DFT results

When NaCl-type LiBr is calculated with r2SCAN, the atomic volume is 20.6 Å³ per atom. Experiment gives LiBr (Fm-3m) a volume of 20.81 Å³/atom (diffraction). We ran r2SCAN on tetragonal HfFe4Al8 (I4/mmm) and found that its atomic volume is 13.9 Å³ per atom. We ran r2SCAN on PbI2 (Fm-3m) and found that its energy difference (rutile type minus reference structure) is -80 meV atom⁻¹. When monoclinic Au2Se3 (P21/m) (non-spin-polarized) is calculated with r2SCAN+rVV10, the ρ is 8.82 g/cm3, the atomization energy per atom is 3.19 eV per atom and the DOS at the Fermi level is 0.086 per eV per atom. In experiments on Au2Se3 (amorphous), the density is 4.65 g/cm³. We ran r2SCAN on trigonal ScTa3Fe7Ni (P3m1) and found that its total magnetic moment per atom is 1.22 μB/atom. We ran r2SCAN+rVV10 on monoclinic CuInZrTe4 (Pc) and found that its formation energy from the elements is -0.50 eV per atom. We ran r2SCAN on monoclinic NiV2O6 (P21/c) and found that its shear modulus G is 62 GPa and its modulus of elasticity is 160 GPa. We ran r2SCAN on orthorhombic Ba2(AsO4)F (Pbcm) and found that its calculated minimum direct band gap is 5.06 eV. When hexagonal EuNi3N3 (P6/mmm) is calculated with r2SCAN, the largest local moment is 6.50 μ_B, the magnetization is 0.68 T, the modulus of the electron spin polarization P(E_F) is 10 % and the magnetic energy difference ΔE = E_other − E_FM (lowest-energy other order) is 9 meV per magnetic atom. We ran r2SCAN+U+rVV10 on monoclinic Mn2WO7 (P21/c) and found that its ρ is 6.70 g/cm3 and its energy relative to competing phases is 47 meV atom⁻¹. We ran r2SCAN+DMFT at 600 K with a fixed double counting on tetragonal Mo2N (I41/amd) and found that its proportion of states on the magnetic ions at the poorer edge of the DMFT band gap, defined as 0 if the gap is absent or set by a broad band is 0.00 %. When monoclinic Bi2Zn2Mn3In4Te8 (C2) is calculated with r2SCAN+rVV10, the atomic volume is 32.9 Å³ per atom. We ran r2SCAN+rVV10 on orthorhombic Y2Rh3AuHg2 (Pmmm) and found that its energy relative to competing phases is -2 meV atom⁻¹, its atomization energy per atom is 4.55 eV per atom and its DOS at the Fermi level is 0.16 per eV per atom. We ran DD-r2SCANH with spin-orbit coupling on orthorhombic K2SnO3 (Pnma) and found that its calculated band gap is 5.83 eV. When Tl2Hg3Te4 (C2/c) is calculated with a fit to the RPA's screening (on r2SCAN's bands), the inverse range of the dielectric screening is 1.16 Å⁻¹. We ran r2SCAN on a (10-10)-oriented surface of trigonal LiSr6Ca4Cr6O26 (P-3) and found that its surface energy γ is 0.63 J/m^2.